DFT results

## ordered Sc₀.₅In₀.₂₅Al₀.₂₅N [Pmmm, orthorhombic], (001) in-plane biaxial strain of +1.5%
DFT (PBE) results
volume: 11.4 Å³ per atom

## PtPdSi₂ [P2₁/m, monoclinic]
MACE-MPA-0 (machine-learned potential) results
volume: 15.0 Å³ per atom

## HfWO₅ [Pm, monoclinic]
DFT (PBE) results
volume: 14.0 Å³ per atom

## CoNi₄Si₁₀ [Immm, orthorhombic], (010) in-plane biaxial strain of +1%
DFT (PBEsol) results
volume: 12.9 Å³ per atom

## ilmenite-type MgSnO₃ [R-3, rhombohedral], P = 2.5 GPa
rigid-ion Morse (force field) results
volume: 11.3 Å³ per atom

## ordered BiSbSe₁.₅Te₁.₅ [Cm, monoclinic], uniaxial strain ε = -3% along [010]
PET-OMat-S+D3(BJ) (machine-learned potential) results
volume: 29.9 Å³ per atom

## Co₂Pd [P-3m1, trigonal], uniaxial strain ε = +1.5% along [0001]
PET-OMat-S (machine-learned potential) results
volume: 12.7 Å³ per atom

## LaSbTe [P4/nmm, tetragonal], (110) in-plane biaxial strain of -0.8%
DFT (PBE) results
volume: 31.0 Å³ per atom

## Sn₅Si [P-3m1, trigonal]
GFN1-xTB (tight binding) results
volume: 31.9 Å³ per atom

## ordered Ge₀.₂₅Si₀.₇₅ [R3m, rhombohedral]
DFT (PBEsol) results
volume: 20.6 Å³ per atom

## alpha-Ti, uniaxial strain ε = +3% along [11-20]
DFT (PBEsol) results
volume: 16.8 Å³ per atom
measured: unstrained Ti (P63/mmc): volume 17.64 Å³/atom (diffraction)

## CSi₁₃ [R3, rhombohedral]
DFT (PBEsol) results
volume: 18.2 Å³ per atom

## ordered BaHf₀.₅Zr₀.₅O₃ [P4/mmm, tetragonal]
DFT (PBEsol) results
volume: 14.5 Å³ per atom

## LiBS2 [P3m1]
DFT-LDA results
volume: 14.3 Å³ per atom

## ordered In₀.₇₅Ga₀.₂₅P [P-43m, cubic]
DFT (PBEsol) results
volume: 24.0 Å³ per atom

## PdNi₃Ge₂Si₂ [Pm, monoclinic], uniaxial strain ε = -1% along [100]
DFT (PBE) results
volume: 13.7 Å³ per atom

## Pb₂MgMoO₆ [Fm-3m, cubic]
MACE-MPA-0 (machine-learned potential) results
volume: 13.0 Å³ per atom

## ordered Co₂Si₀.₅Ge₀.₅ [P-6m2, hexagonal]
MACE-MPA-0 (machine-learned potential) results
volume: 11.3 Å³ per atom

## ordered Cd₀.₅Hg₀.₅S₀.₅Te₀.₅ [Pmm2, orthorhombic]
DFT (PBEsol) results
volume: 29.6 Å³ per atom

## Ca₂TiSnO₆ [Pmm2, orthorhombic], P = 8 GPa
rigid-ion Morse (force field) results
remark: doubtful
volume: 11.7 Å³ per atom

## ordered In₀.₅Al₀.₅YN₂ [P-4m2, tetragonal]
DFT (PBE) results
volume: 15.2 Å³ per atom

## BaSrTi2O6 [P4/mmm]
rigid-ion Morse (force field) results
volume: 12.4 Å³ per atom

## Mo2Ti2CN3 [R3m]
PET-OMAD-S (machine-learned potential) results
volume: 9.7 Å³ per atom

## Cs₂CuInI₆ [Fm-3m, cubic], P = 1 GPa
DFT (PBE) results
volume: 39.1 Å³ per atom

## RbSO₂F [P2₁/m, monoclinic], (001) in-plane biaxial strain of +2%
PBEsol+D3 results
volume: 18.3 Å³ per atom
measured: unstrained RbSO2F (P21/m): volume 19.16 Å³/atom (diffraction)

## NbMnFe₄ [P-6m2, hexagonal]
PET-OMat-S (machine-learned potential) results
volume: 12.4 Å³ per atom

## ZnCdAsCl [P-6m2, hexagonal]
PET-OMAD-S (machine-learned potential) results
volume: 24.3 Å³ per atom

## SrIn₂P₂ [P6₃/mmc, hexagonal]
MACE-MPA-0 (machine-learned potential) results
volume: 26.9 Å³ per atom
measured: volume 25.86 Å³/atom (90 K, diffraction)

## PdAg₂ZnAl₄ [Amm2, orthorhombic]
WC results
volume: 15.7 Å³ per atom

## HfZr₂TaMo₂ [Imm2, orthorhombic], (001) in-plane biaxial strain of -3%
DFT (PBEsol) results
volume: 18.5 Å³ per atom

## FeSe [Cmme, orthorhombic], (001) in-plane biaxial strain of +1.5%
rev-vdW-DF2 results
volume: 18.6 Å³ per atom
measured: unstrained FeSe (P4/nmm): volume 19.68 Å³/atom (293 K, diffraction)

## TiMoN [Imma, orthorhombic], uniaxial strain ε = -0.5% along [010]
PET-OMAD-S (machine-learned potential) results
volume: 11.7 Å³ per atom